Computed values

Pt (Fm-3m) / MEAM (force field) / V/N: 15 Å^3/atom; vs experiment: volume 15.09 Å³/atom (diffraction)
monoclinic Cd₄SnGeO₈ (C2/m, no. 12), neutral Ge self-interstitial (Geᵢ), 28-atom simulation cell / HSE06 / computed largest Eg near the Fermi energy: 1.304 eV / computed energy gap between occupied and unoccupied states: 1.304 eV